With r2SCAN+rVV10, we obtain for CuCo4Rh2Te12 (C2/m) a V/N of 22.3 Å³/atom.

Calculations on Ba4Sc2Si2O11 (#166) with HSE yield a V/N of 14.4 Å³/atom.

Calculations on chalcopyrite ZnSnP2 (I-42d) with r²SCAN yield a V/N of 22.6 Å³/atom.

Calculations on Sr15Cu(O2)16 (#12) with r2SCAN0 yield a V/N of 13.6 Å³/atom.

With r²SCAN, we obtain for Y12Co35GaB24 (Cmmm) a V/N of 10.8 Å³/atom.

Calculations on Sr7Sn10As12 (#10) with r2SCAN+rVV10 yield a V/N of 28.0 Å³/atom.

With r²SCAN, we obtain for PbLu5Y6O18 (Pm) a V/N of 14.7 Å³/atom.

With r²SCAN, we obtain for Rb3PO4 (Pmmn) a V/N of 18.8 Å³/atom.

With r²SCAN, we obtain for LaAg3O4 (Pm-3n) a V/N of 14.3 Å³/atom.

With HSE, we obtain for Li3N (#176) a V/N of 10.2 Å³/atom. In the lab, Li3N (P6/mmm) shows a volume of 11.36 Å³/atom (diffraction).

Calculations on Mg2Pd4InSn (#166) with r²SCAN yield a V/N of 16.6 Å³/atom.

With r²SCAN, we obtain for Sr5Tl3H (#140) a V/N of 33.9 Å³/atom.

With HSE, we obtain for Mg3Al4O9 (P-1) a V/N of 9.4 Å³/atom.

Calculations on PbO (#130) with r²SCAN yield a V/N of 25.3 Å³/atom. When PbO (P4/nmm) is measured, the volume is 19.84 Å³/atom (diffraction).

Calculations on pyrochlore Y2Ge2O7 with r²SCAN yield a V/N of 11.1 Å³/atom. As measured, Y2Ge2O7 (P41212) has a volume of 13.02 Å³/atom (diffraction).

Calculations on Cs6AlSb3 (#194) with r2SCAN+rVV10 yield a V/N of 44.1 Å³/atom. When Cs6AlSb3 (P21/m) is measured, the volume is 44.02 Å³/atom (diffraction).

With r²SCAN, we obtain for Mg3CdS4 (P-43m) a V/N of 23.3 Å³/atom.

With r²SCAN, we obtain for InAl3P4 (#26) a V/N of 21.7 Å³/atom.

With r²SCAN, we obtain for ThCo2AsN (#63) a V/N of 14.5 Å³/atom.

With GGA-PBEsol, we obtain for Ta3IrGe2C (#227) a V/N of 14.2 Å³/atom.

Calculations on NbO(AsO4) (#14) with r²SCAN yield a V/N of 13.7 Å³/atom.

Calculations on Ca2PtO4 (#55) with r²SCAN yield a V/N of 12.5 Å³/atom.

With HSE, we obtain for Mg3FeGeO6 (#5) a V/N of 10.0 Å³/atom.

With r²SCAN, we obtain for Sr2IrO5 (#146) a V/N of 14.2 Å³/atom.

With r2SCAN+rVV10, we obtain for 2H-SnS2 a V/N of 23.1 Å³/atom.

With r2SCAN+rVV10, we obtain for VSbO5 (P41212) a V/N of 15.4 Å³/atom.

With vdW-DF3-opt2, we obtain for Sb2P9 (C2/c) a V/N of 24.0 Å³/atom.

With r²SCAN, we obtain for stannite Cu2ZnSiSe4 a V/N of 21.1 Å³/atom.

Calculations on Ba2N (#166) with vdW-DF-cx yield a V/N of 33.2 Å³/atom. In experiments on Ba2N (R-3m), the volume is 35.03 Å³/atom (293 K, diffraction).

Calculations on La3VO7 (#173) with r²SCAN yield a V/N of 15.0 Å³/atom.

With r²SCAN, we obtain for KCuHfSe3 (#11) a V/N of 25.3 Å³/atom.

Calculations on Sc4SiTe4 (#87) with r²SCAN yield a V/N of 27.4 Å³/atom.